Calculated properties

When Mg2Pb (Fm-3m) is measured, the shear modulus is 28.3 GPa, the Young's modulus is 68.2 GPa, the C11 is 71.7 GPa, the C12 is 22.1 GPa, the C44 is 30.9 GPa and the Poisson's ratio is 0.21. At the DFT (PBEsol) level, antifluorite magnesium plumbide shows an isotropic shear modulus μ (Hill approximation) of 22.76 GPa, an E_VRH of 57.19 GPa, a C11 of 65.37 GPa, a C12 of 25.94 GPa, a C44 of 25.05 GPa and a Poisson's ratio from the Hill-averaged bulk and shear moduli of 0.256.
At the rev-vdW-DF2 level, AlBN₂ [No. 8] (pressure: 4 GPa) shows an atomic volume of 9.7 A^3/atom.
Experiment gives Ga4CaBaO8 (Imm2) a = 8.254, b = 9.208, c = 5.161 Å (293 K, diffraction, on the paper's own axes). According to DFT (PBEsol), Ga₄CaBaO₈ [No. 44] has a lattice parameter a of 8.194 angstrom, a b-axis length of 9.158 angstrom, a length of lattice vector c of 5.161 angstrom, a volumetric mass density of 5.011 g/cm3, an avg. NN distance rNN of 1.947 angstrom and a distance from gallium to the closest atom in its first coordination shell of 1.844 angstrom.
At the r2SCAN+D3(BJ) level, ZnCd₂MgS₄ [No. 156] (uniaxial ε_[11-20] = -3.6%, ε⊥ = 0) shows a calculated energy band gap of 2.13 eV.
In experiments on LaSe (Fm-3m), the volume is 27.60 Å³/atom (diffraction). At the r2SCAN meta-GGA level, rock-salt lanthanum monoselenide shows an atomic volume of 28.5 A^3/atom.
At the DFT (PBE) level, Au₅Sr [No. 191] (uniaxial ε_[0001] = +1.5%, ε⊥ = 0) shows an avg. NN distance rNN of 2.933 angstrom, a distance from strontium to the closest atom in its first coordination shell of 3.285 angstrom and a longest Sr bond length in the first coordination shell of 3.707 angstrom.
In experiments on GaSe (P63/mmc), the highest zone-centre phonon is 306.4 cm⁻¹ (hexagonal layered (beta), single crystal, Raman scattering). According to PBE+D3(BJ), β-GaSe [P63/mmc] (remark: without LO-TO splitting) has a highest phonon wavenumber at q = 0 (without LO–TO splitting) of 310 cm^-1.
As measured, Au (Fm-3m) has a volume of 16.96 Å³/atom (diffraction). According to rev-vdW-DF2, Au (gold) [No. 225] has an atomic volume of 17.5 A^3/atom.
At the DFT-LDA level, Ge₂SSe [No. 123] shows a C44 of 33.95 GPa, a Poisson's ratio from the Hill-averaged bulk and shear moduli of 0.208, a longitudinal wave velocity of the polycrystalline aggregate of 5.191 km s⁻¹, a transverse wave speed cT in a polycrystalline solid of 3.152 km s⁻¹ and a Debye temperature from elastic constants of 382.6 K.
At the vdW-DF-C09 level, AlBNP [No. 187] (remark: without LO-TO splitting) shows a highest phonon wavenumber at q = 0 (without LO–TO splitting) of 1034 cm^-1.
At the DFT (PBEsol) level, HfSrSb₂Te₂ [No. 99] (remark: without LO-TO splitting) shows a highest phonon wavenumber at q = 0 (without LO–TO splitting) of 154 cm^-1.
At the DFT (PBE) level, BiSb₃Se₂Te₄ [No. 6] (remark: doubtful: it includes the strain energy of another functional's geometry) shows an E_form of -0.20 eV per atom.